According to r²SCAN+D3(BJ), a sheet of LaFAt2 [R3m] (2 layers) has a cleavage energy of 0.24 J/m2. At the PBEsol level, CaSc4Zn5 [P4/mmm, tetragonal] shows a lowest Γ-point phonon frequency excluding acoustic modes (imaginary reported as negative) of 60.34 cm⁻¹. At the r²SCAN level, neutral interstitial H in La2AsTe [R-3m, rhombohedral] (28-atom cell, from the pure elements) shows a defect formation enthalpy ΔHf of -0.11 eV. At the PBEsol level, a neutral Pd antisite on the Au site in Fe2Pd5Au [Pbam, orthorhombic] (32-atom cell, from the pure elements) shows a defect formation enthalpy ΔHf of -0.11 eV. According to PBEsol, a Sb atom occupying an Al lattice site in B2 rhodium aluminide (1 in 16) has a substitution energy of 3.00 eV. According to r²SCAN, the Sc6PtCu5 (010) surface [Cmmm, orthorhombic] (13.6 Å film) has a DOS within ~0.2 eV of EF of 0.739 states/eV per atom. Experimentally, undoped MgGeO3 (Pbca) has an optical gap of 5.68 eV (polycrystal, 295 K, diffuse reflectance). According to r²SCAN, a Ga atom occupying a Mg lattice site (site 1 of 2) in clinoenstatite-type magnesium metagermanate (1 in 8) has a calculated largest eigenvalue gap in the neighborhood of the Fermi level of 3.097 eV and a calculated energy separation between the highest filled and lowest empty states of 0.000 eV. At the HSE06 level, a Pb atom occupying a vanadium lattice site in VNbO4 [C2/c, monoclinic] (1 in 4) (remark: doubtful) shows a calculated largest eigenvalue gap in the neighborhood of the Fermi level of 1.083 eV. At the r²SCAN level, a neutral Sr-on-In antisite (site 1 of 5) in SrIrIn6 [Pmma] (32-atom cell, from the pure elements) shows a defect formation enthalpy ΔHf of 0.78 eV. According to r²SCAN+D3(BJ)-ATM, a freestanding sheet of InAlS3 [C2/m, monoclinic] (1 layer) has an E_vac − E_VBM of 7.21 eV. According to r²SCAN, a Ca atom occupying a Mo lattice site in rocksaline MgMoN2 (1 in 8) (remark: doubtful: the moment doesn't fit the electron count, so bands are partly filled on this k-mesh) has a total spin magnetic moment of the cell of 2.125 μB and a highest spin moment of any atom of 0.365 μB. According to r²SCAN, a Cd atom occupying a Sn lattice site in Pd9Sn2Bi [P4/mmm, tetragonal] (12.5% Cd) has an a-axis lattice constant of 4.035 angstrom, a unit-cell edge length c of 12.08 angstrom, a mean distance between the dopant and its 12 nearest neighbours of 2.849 angstrom and a change in cell volume per atom of -0.184 %. At the PBEsol level, K2AgBr5 [I4mm, tetragonal] (remark: doubtful: the gap is so narrow that the bands may be inverted) shows an effective mass of electrons of 0.32 mₑ. According to r²SCAN, a (11-20)-oriented film of YAu2In (about 9 Å thick (on the ordered crystal's own axes), with Pd for the outermost Au) has a calculated band-gap energy of 0.00 eV. According to r²SCAN, the (101) surface of Fe2Co4CGe2 [I4/mmm] (12.4 Å film) (remark: doubtful) has an E_vac − EF of 4.71 eV. According to r²SCAN+rVV10, La2MnGaO6 [R-3, rhombohedral] has a DOS within ~0.4 eV of EF of 0.174 states/eV per atom, a spin polarisation near the Fermi level of 100 % and a highest spin moment of any atom of 3.511 μB.